{"formula": "Al₃BN₂P₂", "sg": "P3m1, trigonal", "xc": "HISS", "volume [Å³/atom]": 12.9}
{"formula": "CoSiTa₄", "sg": "I422, tetragonal", "xc": "HSE06", "volume [Å³/atom]": 15.6}
{"formula": "Sr3Ca3SnS8", "sg": "R-3m", "case": "+1.5% uniaxial strain along [11-20]", "xc": "r²SCAN", "volume [Å³/atom]": 26.5}
{"formula": "AgCuZr₂", "sg": "P4mm, tetragonal", "xc": "HSE06", "volume [Å³/atom]": 18.8}
{"formula": "Ag2TeI4", "sg": "I4/m", "xc": "MACE-MPA-0 (machine-learned potential)", "volume [Å³/atom]": 40.3}
{"formula": "WSnS2Se2", "sg": "P-3m1", "xc": "rVV10", "volume [Å³/atom]": 22.5}
{"formula": "O₂Sr", "sg": "C2/c, monoclinic", "xc": "MACE-MPA-0 (machine-learned potential)", "volume [Å³/atom]": 15.6, "measured": "O2Sr (I4/mmm): volume = 13.76 Å³/atom (diffraction)"}
{"formula": "Cs2Ag2HfSe3S", "sg": "P1", "xc": "PBEsol", "volume [Å³/atom]": 29.8}
{"formula": "ordered Si₀.₅Ge₀.₁₂₅Sn₀.₃₇₅", "sg": "P2, monoclinic", "case": "+2.4% uniaxial deformation along [001]", "xc": "AM05", "volume [Å³/atom]": 25.8}
{"formula": "AgAl₃Ti", "sg": "P3m1, trigonal", "xc": "optB88-vdW", "volume [Å³/atom]": 18.6}
{"formula": "BrCl₃Fr₆H₂", "sg": "Cm, monoclinic", "case": "-1.5% isotropic strain within the (100) plane", "xc": "PBEsol", "volume [Å³/atom]": 40.3}
{"formula": "CCr", "sg": "Cmcm, orthorhombic", "xc": "PBEsol", "volume [Å³/atom]": 7.9}
{"formula": "AuCuAl2O4", "sg": "P-6m2", "xc": "r²SCAN", "volume [Å³/atom]": 10.5}
{"formula": "HfLiPbRh", "sg": "F4̄3m, cubic", "xc": "PBEsol", "volume [Å³/atom]": 16.8}
{"formula": "As₂CdIn₂P₂Si", "sg": "Fmm2, orthorhombic", "xc": "PBEsol", "volume [Å³/atom]": 24.4}
{"formula": "ZnAlSbTe", "sg": "R3m", "case": "-1% uniaxial strain along [1-100]", "xc": "r²SCAN", "volume [Å³/atom]": 28.9}